DFT results

W5GeSi9 (space group Fmm2, no. 42) by PBE (remark: doubtful: the average over energy may be far from the value at the Fermi level itself, and can even change the other way) => density of states within about 0.4 eV of the Fermi energy 0.149 states/eV per atom
WMoP2I2 (space group Pmc21), at 1 GPa by r²SCAN+rVV10 => density of states within about 0.4 eV of the Fermi energy 0.548 states/eV per atom
NbV2TiO8 (space group Cmmm, no. 65), -1.5% uniaxial strain along [100], other dimensions held by PBEsol => density of states within about 0.4 eV of the Fermi energy 0.451 states/eV per atom, DOS spin polarization near EF 91.01 %, maximum spin magnetic moment on a single atom 1.312 μ_B
CoCuTe4 (space group P21/c) by LDA => density of states within about 0.4 eV of the Fermi energy 0.426 states/eV per atom
FeB-type zirconium monosilicide by PBEsol => density of states within about 0.4 eV of the Fermi energy 0.311 states/eV per atom
titanium mononitride (space group P6_3/mmc, no. 194) by LDA => density of states within about 0.4 eV of the Fermi energy 0.475 states/eV per atom
NiCoRu2Si8 (space group Cm, no. 8) by revTPSS => density of states within about 0.4 eV of the Fermi energy 0.286 states/eV per atom
AlTi6SiC4 (space group P-6m2, no. 187), +3% biaxial strain in the (0001) plane, other dimensions held by LDA => density of states within about 0.4 eV of the Fermi energy 0.324 states/eV per atom
MoW2NbSe8 (space group Imm2, no. 44), at 1.5 GPa by PBE+D3(BJ) (remark: doubtful) => density of states within about 0.4 eV of the Fermi energy 0.278 states/eV per atom
dicobalt silicide (space group Fm-3m, no. 225), no spin by r2SCAN (remark: doubtful) => density of states within about 0.4 eV of the Fermi energy 1.152 states/eV per atom
Ru3WO8 (space group P2/m, no. 10), +3% biaxial strain in the (001) plane by optB86b-vdW (remark: doubtful: the average over energy may be far from the value at the Fermi level itself, and can even change the other way) => density of states within about 0.4 eV of the Fermi energy 0.641 states/eV per atom
Sb4NCl (space group P3m1, no. 156) by PBE => density of states within about 0.4 eV of the Fermi energy 0.354 states/eV per atom
In6BP5As2 (space group I4mm, no. 107) by PBEsol => density of states within about 0.4 eV of the Fermi energy 0.355 states/eV per atom
Ba2AuAlCl8 (space group P4mm) by PBE+D3(BJ) => density of states within about 0.4 eV of the Fermi energy 0.098 states/eV per atom
monostrontium ruthenate (space group P4/mmm, no. 123) by PBEsol => density of states within about 0.4 eV of the Fermi energy 0.660 states/eV per atom, maximum spin magnetic moment on a single atom 1.020 μ_B [lab value: SrRuO3 (Pnma): ordered moment 1.4 μB (for Ru, neutron powder diffraction)]
MoW2NbS8 (space group P3m1, no. 156), +1% biaxial strain in the (0001) plane by GFN1-xTB (tight binding) => density of states within about 0.4 eV of the Fermi energy 0.257 states/eV per atom, strain energy 2.205 meV/atom, direction-averaged in-plane stress σip (positive for tension) 1.949 GPa
TiZr2HfN4 (space group Cm, no. 8) by PBE => density of states within about 0.4 eV of the Fermi energy 0.304 states/eV per atom, energy relative to the Pmm2 ordering with 62% unlike pairs -5.680 meV/atom
Mo4ZrRuN6 (space group P3m1, no. 156), on the lattice of HfZrMo4N6 by LDA => density of states within about 0.4 eV of the Fermi energy 0.569 states/eV per atom
Ti8Si5Ge3 (space group C2/m, no. 12), -3% biaxial strain in the (100) plane by optB88-vdW (remark: doubtful: the average over energy may be far from the value at the Fermi level itself, and can even change the other way) => density of states within about 0.4 eV of the Fermi energy 0.560 states/eV per atom
Hf4CN2 (space group I4/mmm, no. 139) by PBEsol => density of states within about 0.4 eV of the Fermi energy 0.421 states/eV per atom, relative energy vs. I-4m2 ordering -20.24 meV/atom
Sr3Hf2NbO9 (space group P4/mmm) by r2SCAN (remark: doubtful) => density of states within about 0.4 eV of the Fermi energy 0.152 states/eV per atom
NiCoFe2 (space group P4mm, no. 99), -0.75% uniaxial strain along [100] by PBEsol => density of states within about 0.4 eV of the Fermi energy 1.099 states/eV per atom, DOS spin polarization near EF -24.38 %, maximum spin magnetic moment on a single atom 2.550 μ_B, applied uniaxial stress (σ > 0 for tension) -1.381 GPa
Pt7IrSi8 (space group Pm, no. 6) by r2SCAN => density of states within about 0.4 eV of the Fermi energy 0.221 states/eV per atom
Nb5As6 (space group P6_3/mcm, no. 193) by PBEsol => density of states within about 0.4 eV of the Fermi energy 0.533 states/eV per atom
Sn2GeSi (space group Cm), +1.6% uniaxial strain along [100] by PBE => density of states within about 0.4 eV of the Fermi energy 0.076 states/eV per atom, strain energy 1.806 meV/atom, applied uniaxial stress (σ > 0 for tension) 1.348 GPa
cubic VSrO3 (space group Pm-3m, no. 221) by WC => density of states within about 0.4 eV of the Fermi energy 0.320 states/eV per atom
W3MoGe2Si6 (space group C2/m), -3% biaxial strain in the (100) plane by SCAN => density of states within about 0.4 eV of the Fermi energy 0.125 states/eV per atom
MoW3Si8 (space group C2/m, no. 12), at 2.5 GPa by revTPSS => density of states within about 0.4 eV of the Fermi energy 0.115 states/eV per atom
Nb2WTiO8 (space group Pm), +1.6% biaxial strain in the (001) plane by SCAN => density of states within about 0.4 eV of the Fermi energy 0.485 states/eV per atom
Ni2PdCoSi8 (space group Cm, no. 8), -1.6% biaxial strain in the (001) plane by r2SCAN => density of states within about 0.4 eV of the Fermi energy 0.190 states/eV per atom, strain energy 4.826 meV/atom, direction-averaged in-plane stress σip (positive for tension) -3.588 GPa
lautite (CuAsS) by PBE+D3(BJ) => density of states within about 0.4 eV of the Fermi energy 0.094 states/eV per atom
V2HfWO8 (space group Cmmm, no. 65), spins alternating (001) planes by vdW-DF => density of states within about 0.4 eV of the Fermi energy 0.652 states/eV per atom, maximum spin magnetic moment on a single atom 1.233 μ_B